Formula	Symmetry	System	expt.	Method	Remark	Result
orthorhombic In₃AlP₂Sb₂	Amm2	-	-	PET-MAD-S 1.6 (machine-learned potential)	-	θD from the mean sound velocity 249.6 K
WMoSe₄	-	nanosheet	-	PET-OMAD-S (machine-learned potential)	-	average in-plane Young's modulus Y2D 108.9 N/m
monoclinic InGa₂As₃	Pm	Pm order with 44% unlike pairs	-	r²SCAN	-	energy per atom referenced to the Pm-ordered phase with 50% unlike pairs -2.048 meV atom⁻¹
tetragonal AlVS₄	I-4	on the lattice of AlVSe4	-	GGA-PBEsol	-	avg. NN distance rNN 2.176 Å; average distance from the S site to its 2 nearest neighbors 2.218 Å
ErHfC4	Pmmm	+1.5% biaxial strain in the (010) plane	-	PET-OMat-S (machine-learned potential)	-	strain energy 6.399 meV atom⁻¹; average in-plane stress (σxx + σyy)/2 (tensile > 0) 6.508 GPa
orthorhombic AlB₃N₃P	Pmm2	-	-	PBE+D3(BJ)	-	unit-cell parameter a 2.614 Å; unit-cell parameter b 6.485 Å; unit-cell edge length c 6.401 Å; crystal density 2.026 g/cm³; avg. NN distance rNN 1.496 Å
rhombohedral Zr₃Mo₂N₅	R-3m	-1% biaxial strain in the (0001) plane	-	GGA-PBEsol	-	unit-cell parameter a 3.136 Å; unit-cell edge length c 38.27 Å; crystal density 8.185 g/cm³; avg. NN distance rNN 2.206 Å; shortest center-to-vertex distance in the Mo coordination polyhedron 2.185 Å; maximum distance from Mo to its first-shell neighbors 2.186 Å
cubic silicon(IV) oxide	Fd-3m	-1.2% uniaxial strain along [111]	-	Vashishta (force field)	-	strain energy 0.521 meV atom⁻¹; stress along the uniaxial loading direction (positive for tension) -0.763 GPa
orthorhombic WMo	Cmmm	-	-	r²SCAN	-	density of states within about 0.2 eV of the Fermi energy 0.485 states/eV per atom; mean Fermi speed 8.143 10⁵ m/s
monoclinic KLuAg₈Sb₄	C2/m	at 4.5 GPa	-	GGA-PBE	-	volume 21.2 A^3/atom
hexagonal beryllium silicon nitride	P-6m2	-	BeSiN2 (Pna21): volume 8.36 Å³/atom (diffraction)	r²SCAN	-	volume 9.5 A^3/atom
rhombohedral Pd₃GaBiS₂	R-3m	-1.5% biaxial strain in the (10-10) plane	-	GGA-PBE	-	density of states within about 0.2 eV of the Fermi energy 0.426 states/eV per atom; strain energy 2.785 meV atom⁻¹; average in-plane stress (σxx + σyy)/2 (tensile > 0) -1.422 GPa
cinnabar (HgS)	P3221	-	volume 23.55 Å³/atom (diffraction)	PBEsol+D3(BJ)	-	volume 20.0 A^3/atom
cubic double perovskite barium zinc tungstate	-	-	-	GGA-PBE	-	calculated band-gap energy 3.10 eV
InAl₂GaSe₆	-	nanosheet, +3.6% biaxial strain in its plane	-	PBE+D3(BJ)	doubtful	conduction band minimum below the vacuum level 5.45 eV
FeNiB	Cm	-	-	r²SCAN	-	calculated band-gap energy 0.00 eV